Calculated properties

compound & space group & system & theory & remark & result & experiment \\
\hline
ordered CdGeP$_{0.5}$As$_{1.5}$ & No. 5 & antimony-on-arsenic substitution ($\mathrm{Sb_{As}}$) (site 1 of 2), substituted fraction x = 1/12 & mBJ & - & calculated largest gap near E$_{F}$ 0.773 eV; calculated E$_{gap}$ (HOMO-LUMO) 0.773 eV & - \\
GeSi4O10 & Cm & N substituting for O (site 3 of 7), 1 in 20 & PBEsol & doubtful & calculated largest gap near E$_{F}$ 3.477 eV & - \\
6H-ZnS & - & mercury-on-zinc substitution ($\mathrm{Hg_{Zn}}$) (site 1 of 3), 4.17% Hg doping & HSE06 & - & calculated largest gap near E$_{F}$ 3.023 eV; calculated E$_{gap}$ (HOMO-LUMO) 3.023 eV & undoped ZnS (6H, P63mc): band gap 3.84 eV \\
InLiSi$_{2}$O$_{6}$ clinopyroxene & - & - & HSE06 & - & calculated largest gap near E$_{F}$ 5.646 eV; calculated E$_{gap}$ (HOMO-LUMO) 5.646 eV & - \\
wolframite-type MoMgO$_{4}$ & No. 13 & zinc-on-molybdenum substitution ($\mathrm{Zn_{Mo}}$), substituted fraction x = 1/4 & HSE06 & doubtful: the cell isn't fully relaxed & calculated largest gap near E$_{F}$ 2.236 eV; calculated E$_{gap}$ (HOMO-LUMO) 2.236 eV; total spin magnetic moment of the cell 4 μB; largest atomic spin magnetic moment 0.875 μB & MoMgO4 (C2/m): optical gap 4.97 eV (the energy at which the edge's Urbach tails converge, from 100 to 500 K, by optical absorption, on a single crystal) \\
Ge-III & - & - & r2SCAN & - & calculated largest gap near E$_{F}$ 0.703 eV; calculated E$_{gap}$ (HOMO-LUMO) 0.703 eV & - \\
CdCaPH & No. 186 & neutral phosphorus-site vacancy ($\mathrm{V_{P}}$), 32-atom supercell & PBEsol+D3 & - & calculated largest gap near E$_{F}$ 0.761 eV; calculated E$_{gap}$ (HOMO-LUMO) 0.000 eV & - \\
Sn$_{2}$Ba$_{3}$O$_{7}$ & No. 65 & sulfur-on-oxygen substitution ($\mathrm{S_{O}}$) (site 4 of 4), substituted fraction x = 1/14 & PBEsol & - & calculated largest gap near E$_{F}$ 1.433 eV; calculated E$_{gap}$ (HOMO-LUMO) 1.433 eV & - \\
NaAgGa2S4 & I-4 & - & LDA & - & calculated largest gap near E$_{F}$ 1.560 eV; calculated E$_{gap}$ (HOMO-LUMO) 1.560 eV & - \\
Tl2HgSiSe4 & I-42m & - & DD-RSH-CAM & - & calculated largest gap near E$_{F}$ 1.508 eV; calculated E$_{gap}$ (HOMO-LUMO) 1.508 eV & - \\
Sn$_{6}$SiO$_{8}$ & No. 216 & - & LAK & - & calculated largest gap near E$_{F}$ 1.887 eV; calculated E$_{gap}$ (HOMO-LUMO) 1.887 eV & - \\
ordered Sr$_{0.5}$Ca$_{0.5}$SnO$_{3}$ & No. 31 & germanium-on-tin substitution ($\mathrm{Ge_{Sn}}$), substituted fraction x = 1/8 & PBEsol+U & - & calculated largest gap near E$_{F}$ 2.010 eV; calculated E$_{gap}$ (HOMO-LUMO) 2.010 eV & - \\
VMg$_{5}$O$_{6}$ & No. 12 & nitrogen-on-oxygen substitution ($\mathrm{N_{O}}$) (site 2 of 2), substituted fraction x = 1/18 & HSE06 & - & calculated largest gap near E$_{F}$ 2.073 eV; calculated E$_{gap}$ (HOMO-LUMO) 2.073 eV; total spin magnetic moment of the cell 8 μB; largest atomic spin magnetic moment 2.383 μB & - \\
Sn$_{2}$Ti$_{2}$ZrS$_{10}$ & No. 156 & neutral oxygen interstitial ($\mathrm{O_{i}}$), 45-atom supercell & r2SCAN+D3(BJ) & - & calculated largest gap near E$_{F}$ 0.433 eV; calculated E$_{gap}$ (HOMO-LUMO) 0.433 eV & - \\
Hg$_{2}$K$_{2}$SO$_{3}$Cl$_{4}$ & No. 11 & - & DD-r2SCANH & - & calculated largest gap near E$_{F}$ 5.014 eV; calculated E$_{gap}$ (HOMO-LUMO) 5.014 eV & - \\
Zn$_{5}$HgS$_{6}$ & No. 156 & neutral zinc-site vacancy ($\mathrm{V_{Zn}}$) (site 1 of 5), 36-atom supercell & r2SCAN+SOC & - & calculated largest gap near E$_{F}$ 1.441 eV; calculated E$_{gap}$ (HOMO-LUMO) 0.000 eV & - \\
Al$_{2}$ScN$_{3}$ & No. 156 & neutral scandium-site vacancy ($\mathrm{V_{Sc}}$) (site 2 of 2), 48-atom supercell & LDA & - & calculated largest gap near E$_{F}$ 1.657 eV; calculated E$_{gap}$ (HOMO-LUMO) 0.142 eV & - \\
ThCdNAs & R-3m & S substituting for N, 1 in 8 & DD-r2SCANH & - & calculated largest gap near E$_{F}$ 0.795 eV; calculated E$_{gap}$ (HOMO-LUMO) 0.795 eV; total spin magnetic moment of the cell 1 μB; largest atomic spin magnetic moment 0.059 μB & - \\
CuGaO2 & Pna21 & Al substituting for Ga, 12.5% Al & HSEsol & doubtful: differences from other cells or methods may come from unequal k-meshes, smearings or other settings & calculated largest gap near E$_{F}$ 1.168 eV; calculated E$_{gap}$ (HOMO-LUMO) 1.168 eV & undoped CuGaO2 (Pna21): band gap 1.47 eV (powder, diffuse reflectance absorption edge) \\
epsilon-MoO$_{3}$ & - & phosphorus-on-molybdenum substitution ($\mathrm{P_{Mo}}$), 12.5% P doping & rVV10 & doubtful & calculated largest gap near E$_{F}$ 1.379 eV & undoped MoO3 (Pnma): optical gap 3.05 eV \\
ZnBa$_{2}$O$_{3}$ & No. 15 & - & r2SCANh & - & calculated largest gap near E$_{F}$ 4.266 eV; calculated E$_{gap}$ (HOMO-LUMO) 4.266 eV & - \\
Rb$_{4}$HCl$_{2}$Br & No. 10 & neutral rubidium-site vacancy ($\mathrm{V_{Rb}}$) (next to 2 Br, 3 Cl and 1 H), 32-atom supercell & HSE06 & - & calculated largest gap near E$_{F}$ 4.306 eV; total spin magnetic moment of the cell 1 μB; largest atomic spin magnetic moment 0.412 μB & - \\
SrSnO3 & Imma & Ti substituting for Sr, 1 in 8 & AM05 & - & calculated largest gap near E$_{F}$ 0.982 eV; calculated E$_{gap}$ (HOMO-LUMO) 0.441 eV & undoped SrSnO3 (perovskite, Pnma): optical gap 4.06 eV \\
Al$_{3}$GaIn$_{2}$N$_{6}$ & No. 146 & neutral indium-site vacancy ($\mathrm{V_{In}}$) (site 1 of 2), 48-atom supercell & evGW@r2SCAN & doubtful & calculated largest gap near E$_{F}$ 1.557 eV & - \\
In$_{2}$RaP$_{2}$ & No. 194 & - & SCAN0 & - & calculated largest gap near E$_{F}$ 1.207 eV; calculated E$_{gap}$ (HOMO-LUMO) 1.207 eV & - \\
ordered In$_{0.5}$Al$_{0.5}$P & No. 39 & neutral aluminum self-interstitial ($\mathrm{Al_{i}}$), 32-atom supercell & HSE06 & - & calculated largest gap near E$_{F}$ 0.952 eV; calculated E$_{gap}$ (HOMO-LUMO) 0.000 eV & In0.5Al0.5P (alloy, F-43m): smallest direct gap 2.61 eV (film, 6e+17 carriers per cm³, p-type cladding layer in laser structure, photoreflectance) \\
BaVS2O8 & R-3 & - & HSE06 & - & calculated largest gap near E$_{F}$ 4.693 eV; calculated E$_{gap}$ (HOMO-LUMO) 4.693 eV; largest atomic spin magnetic moment 2.484 μB & - \\
Na4Ag2PSb & Amm2 & Ge substituting for Sb, 1 in 4 & HSE06 & - & calculated largest gap near E$_{F}$ 0.217 eV; calculated E$_{gap}$ (HOMO-LUMO) 0.000 eV; total spin magnetic moment of the cell 1 μB; largest atomic spin magnetic moment 0.254 μB & - \\
TaRb$_{3}$S$_{2}$Se$_{2}$ & No. 42 & neutral xenon interstitial ($\mathrm{Xe_{i}}$), 32-atom supercell & DD-r2SCANH & - & calculated largest gap near E$_{F}$ 4.380 eV; calculated E$_{gap}$ (HOMO-LUMO) 4.380 eV & - \\
TiSn3S8 & P-3m1 & N substituting for S (site 3 of 4), 1 in 24 & HSE06+D3(BJ) & - & calculated largest gap near E$_{F}$ 1.341 eV; calculated E$_{gap}$ (HOMO-LUMO) 1.341 eV; total spin magnetic moment of the cell 1 μB; largest atomic spin magnetic moment 0.597 μB & - \\
ordered In$_{0.5}$Ga$_{0.5}$P$_{0.375}$As$_{0.625}$ & No. 6 & - & HSE06 & - & calculated largest gap near E$_{F}$ 1.041 eV; calculated E$_{gap}$ (HOMO-LUMO) 1.041 eV & - \\
Cd4Hg3ZnS8 & Pm & In substituting for Hg (site 3 of 3), 8.33% In & HSE06 & - & calculated largest gap near E$_{F}$ 1.372 eV; calculated E$_{gap}$ (HOMO-LUMO) 0.000 eV & - \\